DFT results

Calculations on a free-standing 2D crystal of Au2BrI with vdW-DF-cx (remark: doubtful) yield an electron affinity of 3.04 eV.
Calculations on rhombohedral ZrBaP2 (11-20) (R-3m) (3.9-Å-thick slab) with HSE12s (remark: doubtful: this k-mesh is coarse for a metal) yield a valence band maximum below the vacuum level of 4.18 eV.
With HSE06, we obtain for monoclinic AlGa2InO6 (C2/c) an atomic volume of 11.0 Å³/atom.
With PBEsol, we obtain for a neutral In vacancy (VIn) (site 2 of 3) in monoclinic In3ScS6 (P2_1/m) (40 atoms per supercell) an average outward displacement of the defect's nearest neighbors of 0.065 Å and a greatest distance moved by any host atom of 0.510 Å.
With HSE06, we obtain for CsCl-type potassium fluoride (1 1 0) (11.2-Å-thick slab) an electron affinity of 0.59 eV.
With r²SCAN, we obtain for the (11-20) surface of NbW4Mo (P3m1) (9.0 Å film) (remark: doubtful) an electronic DOS in a window of about ±0.2 eV centered on the Fermi energy of 0.609 states/eV per atom.
With AM05, we obtain for the (100) surface of LaNi9In2 (P4/mbm) (8.2 Å film) (remark: doubtful: it includes the strain energy of another functional's geometry) a surface energy of 2.18 J/m².
With PBEsol+DMFT, we obtain for a thin (001)-oriented layer of Ni2Co (around 10 Å in thickness) a long-time d-shell moment in the paramagnet (maximum over sites) of 1.787 μB and a largest instantaneous d-shell moment m_inst of 1.927 μB.
With PBEsol+DMFT, we obtain for hexagonal GaCuMn (10-10) (P-62m) (14.1-Å-thick slab) a computed VBM–CBM gap of 0.00 eV.
Calculations on a thin (0001)-oriented layer of Sc3YMg3 (roughly 13 angstroms thick, using the ordered phase's crystallographic axes, outermost magnesium atoms replaced by zinc) with HSE06 yield a computed VBM–CBM gap of 0.00 eV.
With HSE06, we obtain for YNbO4 (I41/amd) a computed VBM–CBM gap of 5.69 eV. Experimentally, YNbO4 (C2/c) has a band gap of 4.1 eV (powder, absorption edge and luminescence excitation).
With PBEsol, we obtain for the (001) surface of BaIr2 (P4332) (8.4 Å film) an electronic DOS in a window of about ±0.2 eV centered on the Fermi energy of 0.705 states/eV per atom.
With LDA, we obtain for Pb substituting for In (site 2 of 2) in Pd12AuIn3 (P4/mmm) (1 in 6) an electronic DOS in a window of about ±0.4 eV centered on the Fermi energy of 0.830 states/eV per atom.
With evGW0@r2SCAN, we obtain for rhombohedral magnesium telluride (MgTe) (R-3m) a computed VBM–CBM gap of 3.36 eV. Experimentally, MgTe (phase not stated) has a band gap of 3.49 eV.
With HSE06, we obtain for cubic NiRhGe (F-43m) a B_0 of 188 GPa.
With HSE06, we obtain for a neutral S vacancy (VS) (site 4 of 4) in monoclinic Y5S7 (C2/m) (in the sulfur-rich limit, using a cell of 36 atoms) (remark: doubtful: it includes the strain energy of another functional's geometry) an E_form of 4.74 eV.